DFT results

Task: estimate the PBEsol result for a two-dimensional structure of Br₃FMg₂.
Answer: direction-averaged hole mass m_h (harmonic mean) 0.594 m_e

Q: What does PBE give for the tungsten molybdenum oxide WMoO₆ (#99) (P = 3 GPa) (remark: doubtful)?
A: The shortest W–neighbor distance in the first coordination shell is 1.767 angstrom.

Q: What does PET-OMat-S (machine-learned potential) give for AsGa₃InN₃ (#8)?
A: The elastic Debye temperature θ_D is 389.9 K.

Q: What does PBE+D3(BJ) give for the potassium rubidium tin oxide KRbSn₂O₃ (#166) (+1.6% (0001) biaxial strain)?
A: The average volume per atom is 23.6 Å³ per atom.

In experiments on NiFe (alloy, Fm-3m), the ordered moment is 2.6 μB (for Fe, neutron diffuse scattering).
Q: What does PBEsol give for NiFe (Pm-3m)?
A: The electronic density of states near the Fermi level (within about 0.2 eV) is 1.598 states/eV per atom, the Fermi velocity averaged over the Fermi surface is 2.603 10⁵ m/s, the spin polarisation in the vicinity of the Fermi level is -79.15 % and the maximum site-projected spin moment is 2.727 μB.

Q: What does MACE-MPA-0 (machine-learned potential) give for RbLaSn2O6 (P4/mmm) (+1.5% biaxial strain in the (100) plane, other dimensions held)?
A: The strain energy E_s is 6.448 meV atom⁻¹ and the direction-averaged in-plane stress σ_ip (positive for tension) is 4.696 GPa.

Task: estimate the PBE result for GeInS₄Sb (#119).
Answer: ρ_calc 4.573 g/cm3, average nearest-neighbor distance 2.664 angstrom, a-axis length 5.448 angstrom, c 10.71 angstrom and mean bond length between the In site and its 6 nearest neighbours 2.694 angstrom

Q: What does PBEsol give for Al2GaP3 (Cc) (+3% biaxial strain in the (001) plane)?
A: The a-axis length is 6.889 angstrom, the lattice parameter b is 11.93 angstrom, the c is 6.621 angstrom, the ρ_calc is 2.819 g/cm3, the average nearest-neighbor distance is 2.368 angstrom and the shortest P–neighbor distance in the first coordination shell is 2.365 angstrom.

Task: estimate the CHGNet 0.3.0 (machine-learned potential) result for the strontium hafnium tin oxide Sr₂HfSnO₆ (#123) (P = 1.5 GPa).
Answer: average volume per atom 13.9 Å³ per atom

Task: estimate the GFN1-xTB (tight binding) result for the tin germanide SnGe₇ (#156).
Answer: average volume per atom 25.2 Å³ per atom

In experiments on Co3Ti (Pm-3m), the volume is 11.80 Å³/atom (diffraction).
Q: What does PBE give for L12 Co₃Ti?
A: The average volume per atom is 11.7 Å³ per atom.

Q: What does PET-OMat-S (machine-learned potential) give for the manganese niobium silicide MnNbSi₂ (#4)?
A: The average volume per atom is 14.2 Å³ per atom.

Q: What does r²SCAN give for CdHgSe₂Te₂Zn₂ (#35) (sheared by +4.5% between the [010] and [100] axes)?
A: The strain energy E_s is 2.241 meV atom⁻¹ and the shearing stress is 0.535 GPa.

Q: What does revPBE+D3(BJ) give for CdZnTe2 (R3m) (+1.12% shear strain between [1-100] and [11-20])?
A: The theoretical E_g (direct) is 0.806 eV.

Task: estimate the PBE+D3(BJ) result for Be2PI (P3m1).
Answer: lowest Γ-point phonon frequency excluding acoustic modes (imaginary reported as negative) 72.23 cm^-1, average ε_∞ 6.507, orientationally averaged refractive index in the long-wavelength limit 2.551 and refractive index difference n_e − n_o -0.067

Task: estimate the r²SCAN result for the cobalt ruthenium oxide Co₂RuO₄ (#74).
Answer: electronic density of states near the Fermi level (within about 0.4 eV) 0.267 states/eV per atom, spin polarisation in the vicinity of the Fermi level 38.78 % and maximum site-projected spin moment 2.342 μB

Task: estimate the MACE-MPA-0 (machine-learned potential) result for PtS (P42/mmc) (-1.5% biaxial strain in the (100) plane).
Answer: strain energy E_s 6.708 meV atom⁻¹ and direction-averaged in-plane stress σ_ip (positive for tension) -3.815 GPa

Q: What does MACE-MPA-0 (machine-learned potential) give for the indium gallium aluminum selenide In₂GaAlSe₆ (#187)?
A: The elastic stiffness c44 is 22.46 GPa and the isotropic Poisson ratio (VRH) is 0.391.

Task: estimate the PBEsol result for the zirconium hafnium oxide Zr₄HfO₁₀ (#166) (-1% (0001) biaxial strain).
Answer: ε_⊥ (normal to the (0001) plane) 1.244 %

Task: estimate the PBEsol result for the Fe-Co-Pd-Ni compound Fe₂CoPd₂Ni₃ (#12) (-0.8% (010) biaxial strain) (remark: doubtful).
Answer: direction-averaged in-plane stress σ_ip (positive for tension) -3.523 GPa

Task: estimate the PET-OMat-S (machine-learned potential) result for the Fe-Co-Cu compound Fe₂CoCu (#47).
Answer: lowest Γ-point phonon frequency excluding acoustic modes (imaginary reported as negative) 121.3 cm^-1

Q: What does revPBE give for a sheet of CuSn3O4?
A: The theoretical band gap E_g is 0.00 eV.

Task: estimate the GFN1-xTB (tight binding) result for the tantalum niobium sulfide TaNb₃S₈ (#10) (-1% (001) biaxial strain).
Answer: electronic density of states near the Fermi level (within about 0.4 eV) 0.860 states/eV per atom

Task: estimate the GW (G₀W₀@PBE) result for ClIIn₂ (#38) (+3.6% (001) biaxial strain).
Answer: theoretical band gap E_g 2.16 eV